DFT results

Task: estimate the HSE06 result for W₃VS₅Se₃ (P3m1) (+3% biaxial strain parallel to (0001)).
Answer: computed energy band gap 0.0 eV

Q: What does PBEsol give for CuPt-ordered In₂PAs (R3m) (remark: doubtful)?
A: The Hill-averaged shear modulus GH is 28.32 GPa, the VRH Young's modulus is 73.29 GPa, the c11 is 103.4 GPa, the c12 is 42.30 GPa, the c13 is 33.06 GPa and the c33 is 110.1 GPa.

Q: What does PBEsol give for Nb5V2C3N4 (Imm2) (+2.4% biaxial strain in the (001) plane)?
A: The lattice parameter a is 3.144 Å, the b-axis lattice constant is 4.431 Å, the c-axis lattice parameter is 21.07 Å, the mass per unit volume is 7.448 g cm⁻³, the mean nearest-neighbour (NN) spacing is 2.145 Å and the min. C–1NN distance is 2.134 Å.

Q: What does MACE-MPA-0 (machine-learned potential) give for TiZr₂S₆ (Immm) (remark: doubtful: it relaxed to a cell whose proportions differ from the given one's by over 8%)?
A: The formation energy is -1.2 eV atom⁻¹.

Task: estimate the PBEsol result for wurtzite ZnSe (P6₃mc).
Answer: lowest optical-branch frequency at the BZ center (negative for an imaginary mode) 53.26 cm^-1

Task: estimate the PBEsol result for B2 AuCd.
Answer: mean atomic volume 18 Å3/atom
Measurements on it find a volume of 18.30 Å³/atom (diffraction).

Task: estimate the PBEsol result for MnRu₂Co (P3m1).
Answer: mass per unit volume 11.04 g cm⁻³, mean nearest-neighbour (NN) spacing 2.458 Å, lattice parameter a 2.607 Å, c-axis lattice parameter 8.080 Å and average of the 12 shortest interatomic distances from the Ru site 2.594 Å

Task: estimate the PBEsol result for moissanite-6H (SiC) (initial space group P63mc).
Answer: mean atomic volume 10 Å3/atom
Experimentally, it has a volume of 10.36 Å³/atom (6-layer polytype, diffraction).

Q: What does PBEsol give for LuReNiAl (F-43m) (+2.4% biaxial strain parallel to (001))?
A: The mean atomic volume is 16 Å3/atom.

Task: estimate the r2SCAN result for In₃GaTe₄ (I-42m).
Answer: mean atomic volume 32 Å3/atom

Q: What does PBE give for MgCdW₂O₈ (P2) (fixed MgZnW₂O₈ cell)?
A: The conduction-band effective mass is 2.21 m_e.

Q: What does PBE+D3(BJ) give for 1T-SnSe₂ (P-3m1) (uniaxial [11-20] strain of +2.25%) (remark: without LO-TO splitting)?
A: The highest phonon wavenumber at q = 0 (without LO–TO splitting) is 235 cm^-1.

Task: estimate the PET-OMAD-S+D3(BJ) (machine-learned potential) result for W₂S₃Se (Pmm2) (remark: without LO-TO splitting).
Answer: highest phonon wavenumber at q = 0 (without LO–TO splitting) 429 cm^-1

Task: estimate the PBE+U result for KV₂O₅ (Pmmn).
Answer: magnetic moment per atom 0.1 μB per atom

Task: estimate the Stillinger-Weber (force field) result for Cd₂HgSe₃ (P3m1).
Answer: B0 53 GPa

Q: What does PW91 give for MgO (Fm-3m) (-1.5% uniaxial strain along [110])?
A: The mean atomic volume is 10 Å3/atom.
Measurements on unstrained MgO (Fm-3m) find a volume of 9.28 Å³/atom (77 K, diffraction).

Q: What does PET-OMAD-S (machine-learned potential) give for In₂Al₂PSbAs₂ (C2)?
A: The B0 is 59 GPa.

Task: estimate the MACE-MPA-0 (machine-learned potential) result for ZrVC₂ (R-3m).
Answer: formation energy -0.6 eV atom⁻¹

Q: What does PET-OMat-S (machine-learned potential) give for GeSiO₄ (I-4) (-2.4% biaxial strain parallel to (110))?
A: The mean atomic volume is 15 Å3/atom.

Task: estimate the PBEsol result for D022 NbAl₃ (+2.25% biaxial strain in (001), no Poisson relaxation).
Answer: lowest optical-branch frequency at the BZ center (negative for an imaginary mode) 165.7 cm^-1

Q: What does PET-OMat-S (machine-learned potential) give for Fe₅SnN₆ (C2/m) (remark: without LO-TO splitting)?
A: The highest phonon wavenumber at q = 0 (without LO–TO splitting) is 529 cm^-1.

Task: estimate the LDA (VWN) result for FeOCl-type ZrNCl (remark: doubtful).
Answer: conduction-band effective mass 0.49 m_e

Task: estimate the r2SCAN result for MgCdPb₂O₄ (P4mm).
Answer: mass per unit volume 7.714 g cm⁻³, mean nearest-neighbour (NN) spacing 2.180 Å, lattice parameter a 4.012 Å, c-axis lattice parameter 8.227 Å and average of the 4 shortest interatomic distances from the Pb site 2.336 Å

Task: estimate the PBE result for TaNbV₂N₄ (Pm) (uniaxial [100] strain of -0.75%).
Answer: longest V–neighbour distance in the first coordination sphere 2.237 Å and average strain perpendicular to the loading direction 0.171 %

Task: estimate the PBEsol result for Mg4ZrSnO8 (P2/m) (+3% biaxial strain in the (001) plane) (remark: doubtful).
Answer: directional harmonic mean hole mass ⟨1/mh*⟩⁻¹ 1.244 m_e

Q: What does r2SCAN give for IrCo₂NiAl₄ (Pmmm) (-0.75% biaxial strain parallel to (001)) (remark: doubtful)?
A: The mean atomic volume is 12 Å3/atom.

Task: estimate the PBE result for LuCoMnO₄ (R3m).
Answer: highest spin magnetic moment among all atomic sites 3.623 μ_B

Q: What does r2SCAN give for double perovskite LiSr₂ReO₆ (Fm-3m) (uniaxial [111] strain of +1%)?
A: The conduction-band effective mass is 0.98 m_e.

Task: estimate the r2SCAN result for AuCu3-type MgPd₃ (remark: doubtful).
Answer: average band velocity magnitude at EF 3.747 10⁵ m/s

Task: estimate the PET-OMat-S (machine-learned potential) result for Fe₃NiB₂ (Cmcm).
Answer: lowest optical-branch frequency at the BZ center (negative for an imaginary mode) 129.7 cm^-1

Q: What does PET-MAD-S 1.6 (machine-learned potential) give for Cr₃Ru₃P₂ (Pm) (+2% biaxial strain in (010), no Poisson relaxation)?
A: The E(ε) − E(0) is 18.70 meV/atom and the mean in-plane normal stress in the tension-positive convention is 11.42 GPa.

Task: estimate the rev-vdW-DF2 result for SnSi3C2Ge2 (P3m1).
Answer: mean atomic volume 16 Å3/atom